[LAK] hexagonal molybdenum ditelluride, +1.5% [11-20]/[0001] shear strain: calculated Eg^dir = 1.137 eV; vs experimental value: unstrained MoTe2 (P63/mmc): smallest direct gap 1.03 eV (room-temperature photoluminescence)
[B1WC] TlH2N (P21/m), +1% biaxial strain in the (001) plane (remark: doubtful: a label or description may not fit the structure that was computed): calculated Eg^dir = 1.862 eV
[RS-DDH] BaHfSe3 (I4/mcm): calculated Eg^dir = 1.474 eV
[DFT (PBEsol)] WMoS3Se, sheet, +2% uniaxial strain in its plane, at right angles to a shortest lattice vector: calculated Eg^dir = 1.617 eV
[DD-r2SCANH] rorisite (CaFCl) (P4/nmm), +2.4% biaxial strain in the (001) plane, other dimensions held: calculated Eg^dir = 9.373 eV
[hybrid DFT (HSE06)] Cd2Al3GaSe8 (C2): calculated Eg^dir = 2.950 eV, hole eff. mass (directional harmonic avg.) = 0.467 m_e
[DFT (r2SCAN)] chalcopyrite cadmium germanium phosphide (I-42d), (110)-plane biaxial strain: +1.6%: calculated Eg^dir = 1.103 eV; vs experimental value: unstrained CdGeP2 (I-42d): band gap 1.8 eV (0 K)
[r2SCAN+rVV10] manganese(II) selenide (P-3m1), (0001)-plane biaxial strain: +1%: calculated Eg^dir = 1.905 eV; vs experimental value: MnSe (F-43m): band gap 3.4 eV (film)